Simulation summary

Calculations on monoclinic CoFeO(PO4) in C2/c with r²SCAN yield a volume of 10.9 Å³/atom. Experimentally, CoFeO(PO4) (Pnma) has a volume of 10.90 Å³/atom (diffraction). With r²SCAN, we obtain for cubic BaCaAlNbO6 in F-43m a volume of 12.0 Å³/atom. Calculations on tetragonal Ba2CdWO6 in I4/m with r²SCAN yield a volume of 14.6 Å³/atom. Calculations on hexagonal YCo4Ga in P-6m2 with r²SCAN yield a volume of 14.2 Å³/atom. With r²SCAN, we obtain for tetragonal gallium tantalate (GaTaO4) in I41md a volume of 10.8 Å³/atom. With r²SCAN, we obtain for cubic Mn3ReN4 in P-43m a volume of 12.0 Å³/atom. With PBE, we obtain for Li2BeS2 in Pna21 a volume of 14.8 Å³/atom. With r²SCAN, we obtain for tetragonal Nb2Ir2BeGa2 in P-4m2 a volume of 15.7 Å³/atom. With r²SCAN, we obtain for orthorhombic CsAcCdTe3 in Cmcm a volume of 43.0 Å³/atom. Calculations on orthorhombic CeFe2C2 in Fddd with r²SCAN yield a volume of 11.3 Å³/atom. Calculations on rhombohedral europium(II) carbonate (EuCO3) in R3m with r²SCAN yield a volume of 12.7 Å³/atom. With r2SCAN+rVV10, we obtain for tetragonal CsCl·2H2O in P4mm a volume of 14.9 Å³/atom.